Calculated properties

formula & symmetry & system & theory & remark & result & observed \\
\hline
Zn₂SrF₆ & No. 162 & neutral V_Zn, 27-atom host supercell & r2SCAN & - & theoretical width of the largest electronic gap close to EF 5.793 eV; theoretical energy gap between occupied and unoccupied states 0.000 eV & - \\
CoHfSr₄O₈ & No. 65 & - & HSE06 & - & theoretical width of the largest electronic gap close to EF 2.673 eV; theoretical energy gap between occupied and unoccupied states 2.673 eV; max. atomic spin moment ms 1.047 μB & - \\
spinel Ni₂GeO₄ & - & - & MGGAC & - & theoretical width of the largest electronic gap close to EF 2.462 eV; theoretical energy gap between occupied and unoccupied states 2.462 eV & - \\
stannite-type SnZnAg₂S₄ & - & - & r2SCAN0 & - & theoretical width of the largest electronic gap close to EF 2.397 eV; theoretical energy gap between occupied and unoccupied states 2.397 eV & - \\
Rb4IrO4 & C2/m & - & HSE06 & - & theoretical width of the largest electronic gap close to EF 2.251 eV; theoretical energy gap between occupied and unoccupied states 2.251 eV; max. atomic spin moment ms 1.438 μB & - \\
BaMnP2O7 & P-1 & - & DD-PBE0 & - & theoretical width of the largest electronic gap close to EF 6.830 eV; theoretical energy gap between occupied and unoccupied states 6.830 eV; max. atomic spin moment ms 4.418 μB & - \\
huntite (Mg₃CaC₄O₁₂) & - & S_O (site 2 of 3), substituted fraction x = 1/24 & LDA & - & theoretical width of the largest electronic gap close to EF 3.286 eV; theoretical energy gap between occupied and unoccupied states 3.286 eV & - \\
Zn₃CdSTe₃ & No. 25 & - & HSE06 & - & theoretical width of the largest electronic gap close to EF 1.450 eV; theoretical energy gap between occupied and unoccupied states 1.450 eV & - \\
ZrBaSiO₅ & No. 15 & - & DD-RSH-CAM & - & theoretical width of the largest electronic gap close to EF 7.462 eV; theoretical energy gap between occupied and unoccupied states 7.462 eV & - \\
vysotskite (PdS) & No. 84 & - & PBE0 & - & theoretical width of the largest electronic gap close to EF 1.524 eV; theoretical energy gap between occupied and unoccupied states 1.524 eV & optical gap 1.6 eV (at an unstated temperature) \\
AuLaOS & No. 67 & - & HSE06 & - & theoretical width of the largest electronic gap close to EF 1.586 eV; theoretical energy gap between occupied and unoccupied states 1.586 eV & - \\
chalcopyrite AlAgSe₂ & No. 122 & Na_Ag, substituted fraction x = 1/10 & HSE06 & - & theoretical width of the largest electronic gap close to EF 2.387 eV; theoretical energy gap between occupied and unoccupied states 2.387 eV & undoped AlAgSe2 (chalcopyrite, I-42d): band gap 2.55 eV \\
AlIn₄P₄Sb & No. 119 & - & AM05 & - & theoretical width of the largest electronic gap close to EF 0.285 eV; theoretical energy gap between occupied and unoccupied states 0.285 eV & - \\
CdI2-type SiS₂ & No. 164 & Ru_Si, substituted fraction x = 1/9 & rVV10 & - & theoretical width of the largest electronic gap close to EF 0.928 eV; theoretical energy gap between occupied and unoccupied states 0.000 eV & - \\
Se2S & P21 & neutral S-on-Se antisite (site 1 of 2), 48-atom cell & HSE06+D3(BJ) & - & theoretical width of the largest electronic gap close to EF 2.248 eV; theoretical energy gap between occupied and unoccupied states 2.248 eV & - \\
MgRhF6 & R-3 & Sb substituting for Rh, 1 in 4 & HSEsol & - & theoretical width of the largest electronic gap close to EF 2.443 eV; theoretical energy gap between occupied and unoccupied states 0.052 eV; net μ_spin per cell 2 μB; max. atomic spin moment ms 0.504 μB & - \\
Al₂GeSiO₇ & No. 9 & - & DD-r2SCANH & - & theoretical width of the largest electronic gap close to EF 8.530 eV; theoretical energy gap between occupied and unoccupied states 8.530 eV & - \\
FeOBr & No. 13 & - & HSE12 & - & theoretical width of the largest electronic gap close to EF 3.257 eV; theoretical energy gap between occupied and unoccupied states 3.257 eV; max. atomic spin moment ms 4.079 μB & - \\
MgCu2SiS4 & Pmn21 & - & DD-r2SCANH & - & theoretical width of the largest electronic gap close to EF 3.440 eV; theoretical energy gap between occupied and unoccupied states 3.440 eV & band gap 3.2 eV (orthorhombic) \\
ZnHgC₄N₄Se₄ & No. 1 & neutral V_C, 28-atom host supercell & HSE06 & - & theoretical width of the largest electronic gap close to EF 1.940 eV; theoretical energy gap between occupied and unoccupied states 1.940 eV; net μ_spin per cell 2 μB; max. atomic spin moment ms 0.880 μB & - \\
Ga₄NPAs₂ & No. 38 & - & HSE06 & - & theoretical width of the largest electronic gap close to EF 0.202 eV; theoretical energy gap between occupied and unoccupied states 0.202 eV & - \\
Zn₆MgO₇ & No. 146 & neutral V_Zn (site 1 of 2), 28-atom host supercell & HSE06 & doubtful: the run may have ended in a false, metastable or unconverged electronic or spin state & theoretical width of the largest electronic gap close to EF 2.280 eV; theoretical energy gap between occupied and unoccupied states 0.000 eV; max. atomic spin moment ms 0.515 μB & - \\
chalcopyrite-type SnZnP₂ & - & Pd_Zn, substituted fraction x = 1/8 & PBEsol & - & theoretical width of the largest electronic gap close to EF 0.314 eV; theoretical energy gap between occupied and unoccupied states 0.000 eV & undoped SnZnP2 (chalcopyrite, I-42d): band gap 1.6 eV \\
In₆P₅As & No. 5 & neutral V_In (site 1 of 3), 36-atom host supercell & PBEsol & - & theoretical width of the largest electronic gap close to EF 0.415 eV; theoretical energy gap between occupied and unoccupied states 0.000 eV & - \\